Computed values

Al1 C2 Ge1 Hf4 (space group P$\bar{6}$m2, No. 187) by PBE => volumetric mass density 10.64 g/cm³, mean nearest-neighbor separation 2.438 angstrom, unit-cell parameter a 3.287 angstrom, lattice constant c 13.97 angstrom, average of the 3 shortest interatomic distances from the Hf site 2.271 angstrom
Ga1 In3 P4 (space group Pmmm, No. 47) by PBEsol => volumetric mass density 5.604 g/cm³, mean nearest-neighbor separation 2.701 angstrom, unit-cell parameter a 3.787 angstrom, b lattice parameter 3.805 angstrom, lattice constant c 11.07 angstrom, average of the 8 shortest interatomic distances from the Ga site 2.632 angstrom
Cr2Ti2C3Si (space group P3m1) by LDA => volumetric mass density 5.461 g/cm³, mean nearest-neighbor separation 2.087 angstrom, unit-cell parameter a 2.931 angstrom, lattice constant c 21.56 angstrom, average Ti-site bond length (first coordination sphere) 2.072 angstrom
S1 Se1 Sn2 (space group P4/mmm, No. 123) by PBEsol => volumetric mass density 5.790 g/cm³, mean nearest-neighbor separation 2.921 angstrom, unit-cell parameter a 4.136 angstrom, lattice constant c 5.842 angstrom, min. NN distance for Sn 2.921 angstrom
cubic SrF$_2$ by PBE => volumetric mass density 4.170 g/cm³, mean nearest-neighbor separation 2.533 angstrom, unit-cell parameter a 5.849 angstrom, average of the 8 shortest interatomic distances from the Sr site 2.533 angstrom; vs measured: density 4.2 g/cm³, a = 5.78 Å
Sb1 Y1 (space group F$\bar{4}$3m, No. 216) by r²SCAN => volumetric mass density 4.186 g/cm³, mean nearest-neighbor separation 3.005 angstrom, unit-cell parameter a 6.940 angstrom, min. NN distance for Y 3.005 angstrom; vs measured: Sb1 Y1 (cubic, Fm-3m): density 5.97 g/cm³
ScZnInO4 (space group R3m) by PBEsol => volumetric mass density 5.453 g/cm³, mean nearest-neighbor separation 2.038 angstrom, unit-cell parameter a 3.437 angstrom, lattice constant c 25.83 angstrom, average of the 5 shortest interatomic distances from the In site 2.069 angstrom
Cu1 O2 Zn1 (space group P$\bar{4}$m2, No. 115) by PBE => volumetric mass density 5.550 g/cm³, mean nearest-neighbor separation 1.985 angstrom, unit-cell parameter a 3.197 angstrom, lattice constant c 4.712 angstrom, average of the 4 shortest interatomic distances from the Cu site 1.987 angstrom
Ga1 In2 Sb3 (space group Cm, No. 8) by PBEsol => volumetric mass density 5.652 g/cm³, mean nearest-neighbor separation 2.724 angstrom, unit-cell parameter a 23.44 angstrom, b lattice parameter 4.515 angstrom, lattice constant c 7.825 angstrom, conventional unit cell angle β 109.4 degrees
Ga2AlN3 (space group P3m1), P3m1 order with 17% unlike pairs by PBEsol => volumetric mass density 5.215 g/cm³, mean nearest-neighbor separation 1.920 angstrom, unit-cell parameter a 3.158 angstrom, lattice constant c 15.37 angstrom
Nb (space group I4/mmm) by PBE => volumetric mass density 8.384 g/cm³, mean nearest-neighbor separation 2.745 angstrom, unit-cell parameter a 2.745 angstrom, lattice constant c 4.883 angstrom, average of the 12 shortest interatomic distances from the Nb site 2.995 angstrom; vs measured: Nb (bc cubic, Im-3m): density 8.57 g/cm³ (293 K)
half-Heusler ZrNiSn (space group F-43m), -2% biaxial strain in the (001) plane by PBEsol => volumetric mass density 8.207 g/cm³, mean nearest-neighbor separation 2.604 angstrom, minimum distance from Sn to its nearest neighbors 2.604 angstrom, largest Sn–ligand distance in the first coordination shell 2.604 angstrom, strain component in the direction normal to (001) 1.212 %; vs measured: unstrained ZrNiSn (MgAgAs type, F-43m): density 7.81 g/cm³ (X-ray density, X-ray powder diffraction)
half-Heusler YPdBi (space group F-43m) by PBEsol => volumetric mass density 9.215 g/cm³, mean nearest-neighbor separation 2.871 angstrom, unit-cell parameter a 6.630 angstrom, average of the 8 shortest interatomic distances from the Pd site 2.871 angstrom; vs measured: a = 6.639 Å (300 K, powder X-ray diffraction)
cubic BaPbO$_3$ by PBE => volumetric mass density 7.916 g/cm³, mean nearest-neighbor separation 2.355 angstrom, unit-cell parameter a 4.350 angstrom, average of the 6 shortest interatomic distances from the Pb site 2.175 angstrom; vs measured: density 8.3 g/cm³ (perovskite), a = 4.262 Å (cubic perovskite)
CsCl-type CoAl by PBE => volumetric mass density 6.118 g/cm³, mean nearest-neighbor separation 2.474 angstrom, unit-cell parameter a 2.857 angstrom, average of the 8 shortest interatomic distances from the Co site 2.474 angstrom; vs measured: density 6.14 g/cm³ (B2, from lattice parameters), a = 2.854 Å (β)
SbB5N6 (space group R32) by PBE+D3(BJ) => volumetric mass density 3.485 g/cm³, mean nearest-neighbor separation 1.527 angstrom, unit-cell parameter a 4.682 angstrom, lattice constant c 19.57 angstrom, average of the 3 shortest interatomic distances from the Sb site 2.060 angstrom
Cu5 Sn1 (space group P$\bar{6}$m2, No. 187) by PBEsol => volumetric mass density 8.690 g/cm³, mean nearest-neighbor separation 2.544 angstrom, unit-cell parameter a 2.815 angstrom, lattice constant c 12.15 angstrom, average of the 12 shortest interatomic distances from the Sn site 2.817 angstrom
C15 TaCo$_2$ (space group Fd$\bar{3}$m, No. 227), ε_[001] = +2.4%, uniaxial by PBE => volumetric mass density 12.89 g/cm³, mean nearest-neighbor separation 2.502 angstrom, minimum distance from Co to its nearest neighbors 2.363 angstrom, largest Co–ligand distance in the first coordination shell 2.401 angstrom, average transverse strain -0.718 %; vs measured: unstrained TaCo2 (α, MgZn2 type, P63/mmc): density 12.73 g/cm³ (X-ray density, X-ray diffraction)
Bi1 La1 S3 (space group P3m1, No. 156) by PBE => volumetric mass density 5.557 g/cm³, mean nearest-neighbor separation 2.836 angstrom, unit-cell parameter a 4.583 angstrom, lattice constant c 7.293 angstrom, average of the 4 shortest interatomic distances from the Bi site 2.757 angstrom
Nb1 O8 Ru2 V1 (space group Pm, No. 6) by PBEsol => volumetric mass density 6.214 g/cm³, mean nearest-neighbor separation 1.916 angstrom, unit-cell parameter a 4.572 angstrom, b lattice parameter 3.038 angstrom, lattice constant c 9.118 angstrom, conventional unit cell angle β 90.52 degrees
Au1 In1 (space group Fm$\bar{3}$m, No. 225) by PBE => volumetric mass density 10.86 g/cm³, mean nearest-neighbor separation 2.878 angstrom, unit-cell parameter a 5.756 angstrom, min. NN distance for Au 2.878 angstrom
rock-salt RbF (space group Fm-3m) by PBE => volumetric mass density 3.666 g/cm³, mean nearest-neighbor separation 2.871 angstrom, unit-cell parameter a 5.741 angstrom, average of the 6 shortest interatomic distances from the F site 2.871 angstrom; vs measured: density 3.74 g/cm³ (rock-salt), a = 5.63 Å (NaCl structure, x-ray diffraction)
S1 Te2 Y2 (space group R$\bar{3}$m, No. 166) by PBE+D3(BJ) => volumetric mass density 5.351 g/cm³, mean nearest-neighbor separation 2.919 angstrom, unit-cell parameter a 4.116 angstrom, lattice constant c 29.50 angstrom, average of the 6 shortest interatomic distances from the Y site 2.923 angstrom
TiO2 (space group P6222) by r²SCAN => volumetric mass density 2.234 g/cm³, mean nearest-neighbor separation 1.812 angstrom, unit-cell parameter a 5.720 angstrom, lattice constant c 6.286 angstrom, min. NN distance for Ti 1.812 angstrom; vs measured: TiO2 (rutile, P42/mnm): density 4.26 g/cm³ (white pigment)
Cd1 Hg4 Mg3 O8 (space group Pm, No. 6) by PBEsol => volumetric mass density 7.800 g/cm³, mean nearest-neighbor separation 2.046 angstrom, unit-cell parameter a 5.980 angstrom, b lattice parameter 3.405 angstrom, lattice constant c 11.97 angstrom, conventional unit cell angle β 102.9 degrees
Al3 As1 P2 (space group I$\bar{4}$m2, No. 119) by PBEsol => volumetric mass density 2.837 g/cm³, mean nearest-neighbor separation 2.389 angstrom, unit-cell parameter a 3.918 angstrom, lattice constant c 16.61 angstrom, average of the 4 shortest interatomic distances from the Al site 2.399 angstrom
Bi2 Ge1 Se1 Te3 (space group Imm2, No. 44) by PBE => volumetric mass density 6.559 g/cm³, mean nearest-neighbor separation 2.843 angstrom, unit-cell parameter a 6.069 angstrom, b lattice parameter 6.229 angstrom, lattice constant c 12.76 angstrom, average Bi-site bond length (first coordination sphere) 3.086 angstrom
Pb1 Se2 Yb1 (space group R$\bar{3}$m, No. 166) by PBEsol => volumetric mass density 8.412 g/cm³, mean nearest-neighbor separation 2.950 angstrom, unit-cell parameter a 4.202 angstrom, lattice constant c 20.84 angstrom, average of the 6 shortest interatomic distances from the Se site 2.985 angstrom
cubic SrSnO$_3$ by PBE => volumetric mass density 6.092 g/cm³, mean nearest-neighbor separation 2.224 angstrom, unit-cell parameter a 4.108 angstrom, average of the 6 shortest interatomic distances from the Sn site 2.054 angstrom; vs measured: SrSnO3 (orthorhombic, Pnma): density 6.56 g/cm³ (powder, X-ray density)
Si2 Ti1 Zr1 (space group Pmc2$_1$, No. 26) by PBE => volumetric mass density 4.927 g/cm³, mean nearest-neighbor separation 2.549 angstrom, unit-cell parameter a 3.728 angstrom, b lattice parameter 5.182 angstrom, lattice constant c 6.813 angstrom, average of the 7 shortest interatomic distances from the Ti site 2.715 angstrom
C1 N2 Nb1 W2 (space group Cm, No. 8), Cm chemical order, 67% hetero-pairs by r²SCAN => volumetric mass density 12.36 g/cm³, mean nearest-neighbor separation 2.047 angstrom, unit-cell parameter a 10.35 angstrom, b lattice parameter 5.747 angstrom, lattice constant c 5.234 angstrom, conventional unit cell angle β 120.3 degrees
Ag9 Au1 Ge1 In1 (space group Pm, No. 6) by PBEsol => volumetric mass density 10.98 g/cm³, mean nearest-neighbor separation 2.859 angstrom, unit-cell parameter a 5.809 angstrom, b lattice parameter 4.074 angstrom, lattice constant c 9.127 angstrom, conventional unit cell angle β 108.4 degrees